DFT results

Crystal, Space group, Case, experiment, Theory, Volume [Å³ per atom]
Ga3AlPSb3, "Cm, monoclinic", "biaxial ε∥ = -2%, (010) plane", -, PBEsol, 25.6
CaCd2ZnSe4, "R3m, rhombohedral", -, -, PBEsol, 28.0
Mg2Ge, P4/nmm, -, -, LAK, 20.5
wolframite-type GaTaO4, P2/c, -, -, LDA, 10.4
CdMg4SSe4, I-4m2, -, -, PBEsol, 25.8
KCsMg2P2, "P4mm, tetragonal", -, -, r2SCAN, 27.6
In3AlSbN3, "Pmm2, orthorhombic", -, -, HSE06, 17.8
NiB, Pnma, -, NiB (Cmcm): volume 8.02 Å³/atom (diffraction), PBEsol, 7.9
Rb3Cr3Se5S, Cm, -, -, PBEsol, 23.3
Gd3ZrO, "P-4m2, tetragonal", -, -, PBEsol, 22.1
NaCd2InBr6, "R3, rhombohedral", -, -, r2SCAN+rVV10, 30.0
HfTiAsP, "P6_3mc, hexagonal", -, -, r2SCAN, 17.5